DFT results

[PET-OMAD-S (machine-learned potential)] Mg2Cd4Se3Te3 (P3m1, #156), at 6 GPa: average volume per atom = 27.5 A^3/atom
[DFT (PBEsol)] Sc3In2Ga3 intermetallic (P-6m2, #187): DOS within ~0.2 eV of EF = 0.832 states/eV per atom
[r2SCAN meta-GGA] ordered ZnS0.5Se0.5 (P-4m2, #115) (remark: doubtful: it includes the strain energy of another functional's geometry): energy difference ΔE with respect to the Cm phase = 2.88 meV per atom
[SevenNet-l3i5 (machine-learned potential)] GaTaO4 (Cmc21): lowest ω_opt(Γ) (< 0 if imaginary) = 39.08 cm^-1
[PET-OMat-S (machine-learned potential)] In2Ga4As5Sb (P3m1, #156), +1% uniaxial strain along [11-20]: average volume per atom = 26.9 A^3/atom
[PET-MAD-S 1.6 (machine-learned potential)] ordered In0.5Ga0.5P (P3m1, #156), -1.2% biaxial strain in the (0001) plane: average volume per atom = 22.5 A^3/atom
[PET-OMat-S (machine-learned potential)] RuCoSi4 (ruthenium cobalt silicide) (R-3m, #166): K0 = 159 GPa
[PET-OMat-S (machine-learned potential)] Pb6W2O10Br3Cl (Amm2, #38), -1% uniaxial strain along [001]: average volume per atom = 20.0 A^3/atom
[optB88-vdW] ordered Ga0.8Al0.2As (R3m, #160): E_f = -0.39 eV per atom
[revTPSS] PbTiO3 (Pm-3m), at 5 GPa: K0 = 213 GPa [observed: PbTiO3 (P4mm) at ambient pressure: bulk modulus 81.56 GPa]
[HSE06@PBE] Mg3Cd5S7Se (P3m1, #156): calculated direct gap Eg,dir = 2.082 eV
[DFT (PBE)] Ba2SnS4 (barium tin sulfide) (Ama2, #40): average volume per atom = 31.1 A^3/atom [observed: Ba2SnS4 (Pna21): volume 29.54 Å³/atom (diffraction)]
[r2SCAN meta-GGA] NaMgNdHg intermetallic (F-43m, #216), +2% uniaxial strain along [001] (remark: not the ground state): total magnetic moment per atom = 1.13 μ_B/atom
[DFT (PBEsol)] ordered TlCl0.5I0.5 (Amm2, #38), -4.5% uniaxial strain along [100] (remark: without LO-TO splitting): highest phonon wavenumber at q = 0 (without LO–TO splitting) = 115 cm^-1
[MACE-MPA-0 (machine-learned potential)] ordered Cd0.5Zn0.5Se (P3m1, #156): E_f = -0.66 eV per atom
[DFT (PBEsol)] BiPO4 (Cmcm), +1.5% biaxial strain in the (010) plane: ΔE vs. the undeformed cell = 3.433 meV per atom, mean in-plane stress σ∥ (positive = tensile) = 2.839 GPa
[DFT (PBE)] A-type lanthanum oxide, -1% uniaxial strain along [1-100]: ⟨ε⊥⟩ = 0.455 %
[r2SCAN meta-GGA] NbCo6Ge3Si3 (P6mm, #183), +4.5% shear strain between [0001] and [1-100]: DOS within ~0.4 eV of EF = 0.546 states/eV per atom
[MACE-MPA-0 (machine-learned potential)] YZn5 intermetallic (P6/mmm, #191): E_f = -0.29 eV per atom
[DFT (PBE)] L21 FeCo2In, at 9 GPa: avg. Fermi velocity vF = 5.811 10⁵ m/s, largest atomic spin magnetic moment = 2.781 Bohr magnetons
[PET-OMat-S (machine-learned potential)] Tl3AsSe3 (R3m), +2.25% shear strain between [1-100] and [11-20]: ΔE vs. the undeformed cell = 0.201 meV per atom, σ_shear = 0.092 GPa
[r2SCAN meta-GGA] NbMoN2 (niobium molybdenum nitride) (P-3m1, #164), +2.4% biaxial strain in the (10-10) plane: average volume per atom = 10.7 A^3/atom
[GFN1-xTB (tight binding)] h-boron nitride, -0.8% uniaxial strain along [1-100] (remark: without LO-TO splitting): highest phonon wavenumber at q = 0 (without LO–TO splitting) = 1278 cm^-1 [observed: unstrained BN (hexagonal, AA' stacking, P63/mmc): highest zone-centre phonon 1367 cm⁻¹ (infrared spectroscopy)]
[r2SCAN meta-GGA] CaYFe4O7 (calcium yttrium iron oxide) (C2, #5): largest atomic spin magnetic moment = 3.690 Bohr magnetons
[DFT (PBE)] PtNi2TeO6 (R3, #146): total magnetic moment per atom = 0.40 μ_B/atom
[CHGNet 0.3.0 (machine-learned potential)] α-aluminum phosphate, +3% uniaxial strain along [11-20]: ΔE vs. the undeformed cell = 1.914 meV per atom, uniaxial stress σ (positive in tension) = 1.591 GPa
[DFT (PBEsol)] K2TaNbO6 (potassium tantalum niobium oxide) (Fm-3m, #225): electron band mass = 0.39 m_e
[DFT (PBE)] W2S3Se, sheet, +1.5% uniaxial strain along a shortest lattice vector (remark: doubtful): E_vac − E_CBM = 3.47 eV
[DFT (PBE)] Cd4Se2STe (Pmm2), -1.5% uniaxial strain along [100] (remark: doubtful: the gap is so narrow that the bands may be inverted): electron band mass = 0.05 m_e
[DFT (PBEsol)] InGa2P3 (P3m1) (remark: without LO-TO splitting): highest phonon wavenumber at q = 0 (without LO–TO splitting) = 369 cm^-1
[DFT-LDA] Ag3Cu3Sn2 intermetallic (Pmm2, #25), -1% biaxial strain in the (001) plane: average volume per atom = 15.8 A^3/atom
[DFT (PBE)] KFeSe2 (potassium iron selenide) (C2/c, #15): calculated Eg = 0.37 eV